| Formula | Symmetry | Functional | Remark | Result | experiment |
|---|---|---|---|---|---|
| Cs$_{2}$KMnF$_{6}$ | #225 | r²SCAN+U | - | isotropic shear modulus 18.6 GPa; tensile modulus (isotropic) 48.1 GPa; effective isotropic Poisson ratio 0.295 | - |
| orthorhombic BeSiN2 | Pna21 | r²SCANh | - | isotropic shear modulus 192 GPa; tensile modulus (isotropic) 454 GPa; effective isotropic Poisson ratio 0.186; stiffness matrix element C11 538 GPa; stiffness matrix element C12 128 GPa; stiffness matrix element C13 81.8 GPa | - |
| perovskite YTiO$_{3}$ | #62 | LDA | - | isotropic shear modulus 86.1 GPa; tensile modulus (isotropic) 228 GPa; effective isotropic Poisson ratio 0.323; stiffness matrix element C11 346 GPa; stiffness matrix element C12 154 GPa; stiffness matrix element C13 188 GPa | - |
| PbFeO(BO$_{3}$) | #62 | PBE+D3 | D3 may have made this false | isotropic shear modulus 35.1 GPa; tensile modulus (isotropic) 89.8 GPa; effective isotropic Poisson ratio 0.278; stiffness matrix element C11 64.4 GPa; stiffness matrix element C12 32.1 GPa; stiffness matrix element C13 66.6 GPa | - |
| corundum-type vanadium sesquioxide | #167 | PBE0 | - | isotropic shear modulus 97.5 GPa; tensile modulus (isotropic) 256 GPa; effective isotropic Poisson ratio 0.313; stiffness matrix element C11 357 GPa; stiffness matrix element C12 157 GPa; stiffness matrix element C13 167 GPa | shear modulus = 80.18 GPa (α-Al2O3 type (trigonal), single crystal, 273 K, Hill average, ultrasonic pulse), Poisson's ratio = 0.294 (α-Al2O3 type (trigonal), single crystal, 298 K, Hill average, ultrasonic pulse), C11 = 265 GPa (high-temperature metallic phase, 298 K), C12 = 71.5 GPa (high-temperature metallic phase, 298 K), C13 = 148 GPa (trigonal, single crystal, 293 K, ultrasonic) |
| Fe2TiO4 | Imma | optB86b-vdW | - | isotropic shear modulus 43.6 GPa; tensile modulus (isotropic) 121 GPa; effective isotropic Poisson ratio 0.382 | - |
| epsilon-iron monosilicide | #198 | PBE0 | - | isotropic shear modulus 127 GPa; tensile modulus (isotropic) 301 GPa; effective isotropic Poisson ratio 0.181; stiffness matrix element C11 308 GPa; stiffness matrix element C12 81.1 GPa; stiffness matrix element C13 81.1 GPa | shear modulus = 116.5 GPa (ultrasonic interferometry with synchrotron X-rays), Young's modulus = 312 GPa (polycrystal, 273 K, flexural resonance), C11 = 346.3 GPa (single crystal, 6.5 K, ultrasonic pulse-echo), C12 = 113 GPa (single crystal, 300 K) |
| chromium aluminum carbide MAX phase | #194 | BEEF-vdW | - | isotropic shear modulus 131 GPa; tensile modulus (isotropic) 313 GPa; effective isotropic Poisson ratio 0.198; stiffness matrix element C11 341 GPa; stiffness matrix element C12 69.3 GPa; stiffness matrix element C13 95.3 GPa | shear modulus = 121 GPa (ceramic), Young's modulus = 282 GPa (polycrystal, 298 K, dense hot-pressed sample), Poisson's ratio = 0.2 |